DFT results

crystal  symmetry  system  theory  remark  result  experimental value
Ruddlesden-Popper Sr<sub>3</sub>Mo<sub>2</sub>O<sub>7</sub>  I4/mmm, no. 139  +1% biaxial strain in the (001) plane  RPBE  doubtful  strain energy per atom 2.011 meV/atom  -
Na<sub>2</sub>TiWO<sub>6</sub>  R3, no. 146  -1.5% uniaxial strain along [11-20]  HSE03  -  calculated minimum direct band gap 3.146 eV  -
SrPbBr<sub>4</sub>  P4/nmm, no. 129  at 2 GPa  rev-vdW-DF2  -  calculated band-gap energy 2.13 eV  -
CeNi<sub>2</sub>Si<sub>2</sub>  I4/mmm, no. 139  on the lattice of CeNi2As2  WC  -  average DOS within approximately ±0.2 eV of the Fermi level 1.316 states/eV per atom  -
Pb4SSeTe2  C2/m, no. 12  uniaxial strain ∥ [100]: +0.75%  DFT-LDA  doubtful: the gap is so narrow that the bands may be inverted  orientationally averaged effective hole mass (harmonic average) 0.091 m0  -
CdHgBr<sub>4</sub>  P-4m2, no. 115  -  r2SCAN+rVV10  -  calculated band-gap energy 2.08 eV  -
FeCoNi2  Pmmm  -  EAM (force field)  without LO-TO splitting  highest phonon wavenumber at q = 0 (without LO–TO splitting) 311 cm⁻¹  -
lithium hexafluoroplatinate(IV) (Li<sub>2</sub>PtF<sub>6</sub>)  P4<sub>2</sub>/mnm, no. 136  +1% biaxial strain in the (001) plane  GGA-PBEsol  -  softest optical mode frequency at q = 0 (negative if unstable) 53.72 cm⁻¹; mean high-frequency relative permittivity 2.681; isotropically averaged refractive index n(λ → ∞) 1.637; birefringence (n<sub>e</sub> − n<sub>o</sub>) 0.064  unstrained Li2PtF6 (P42/mnm): refractive index 1.566 (single crystal, least principal value)
CoAgAl  P3m1, no. 156  +1.6% biaxial strain in the (0001) plane  GGA-PBE  -  average DOS within approximately ±0.2 eV of the Fermi level 0.743 states/eV per atom; ⟨v<sub>F</sub>⟩ 3.199 10⁵ m/s; spin polarisation in the vicinity of the Fermi level -44.62 %; maximum spin magnetic moment on a single atom 1.105 μ_B; strain energy per atom 4.448 meV/atom; mean in-plane stress σ<sub>∥</sub> (positive = tensile) 3.286 GPa  -
bismuth scandate (BiScO<sub>3</sub>)  R3c, no. 161  -  GGA-PBEsol  -  ΔE<sub>f</sub> -2.43 eV per atom  -
Fe3S4  Fd-3m  -  r2SCAN+rVV10  doubtful: it includes the strain energy of another functional's geometry  ΔE<sub>f</sub> -0.47 eV per atom  -
RuFeNiAl  F-43m, no. 216  -1.6% uniaxial strain along [111]  MACE-MPA-0 (machine-learned potential)  -  strain energy per atom 3.110 meV/atom; σ<sub>uniaxial</sub> (tensile > 0) -4.932 GPa  -
HfTiSn2S8  C2/m  -  MACE-MPA-0+D3(BJ) (machine-learned potential)  -  softest optical mode frequency at q = 0 (negative if unstable) 42.61 cm⁻¹  -
In<sub>2</sub>Ga<sub>2</sub>AlN<sub>5</sub>  R3m, no. 160  +1% uniaxial strain along [11-20]  PET-OMat-S (machine-learned potential)  -  atomic volume 10.9 Å³/atom  -
LiAlHf<sub>2</sub>O<sub>6</sub>  P4/mmm, no. 123  -  GGA-PBE  -  atomic volume 13.1 Å³/atom  -
La<sub>5</sub>Os<sub>3</sub>FeO<sub>16</sub>  P-1, no. 2  -  PBE+U  -  ΔE<sub>f</sub> -2.76 eV per atom  -
Ge<sub>3</sub>Si<sub>2</sub>  R-3m, no. 166  -2.4% biaxial strain in the (0001) plane  Tersoff (force field)  -  strain energy per atom 15.93 meV/atom; mean in-plane stress σ<sub>∥</sub> (positive = tensile) -5.088 GPa  -
La<sub>2</sub>SbF<sub>2</sub>Cl  P4mm, no. 99  on the lattice of La2AsF2Cl  r²SCAN  -  Voigt–Reuss–Hill shear modulus 36.14 GPa; polycrystalline Young's modulus (Hill) 96.79 GPa; C11 155.8 GPa; C12 62.62 GPa; C13 85.06 GPa  -
Zr<sub>3</sub>PtS<sub>8</sub>  R-3m, no. 166  -2% biaxial strain in the (11-20) plane  r²SCAN  doubtful  electron effective mass 0.44 m0  -
CaOsS<sub>3</sub>  Pm-3m, no. 221  -  TPSS  doubtful: it includes the strain energy of another functional's geometry  relative total energy (I4/mcm phase taken as zero) 305.9 meV/atom  -
Pb<sub>2</sub>SSe  P4/mmm, no. 123  -  AM05  -  calculated band-gap energy 0.33 eV  PbS0.5Se0.5 (alloy, Fm-3m): band gap 0.33 eV (300 K)
VSnS4  P2/m  +1.5% biaxial strain in the (100) plane  PBE+D3(BJ)  not the ground state  atomic volume 19.8 Å³/atom  -
YMg3Si2  P6/mmm  -  PET-OMat-S (machine-learned potential)  -  softest optical mode frequency at q = 0 (negative if unstable) 57.09 cm⁻¹  -
Si<sub>4</sub>Ge<sub>3</sub>C  P-43m, no. 215  -  DFT-LDA  -  Voigt–Reuss–Hill shear modulus 67.08 GPa; polycrystalline Young's modulus (Hill) 165.7 GPa; C11 170.3 GPa; C12 71.25 GPa; C44 82.16 GPa  -